SmV2O6(IO3) (Pbcm): theory against experiment

Volume. Calculations give 13.81 Å³/atom with r²SCAN. Measurements give 13.73 Å³/atom (100 K, diffraction).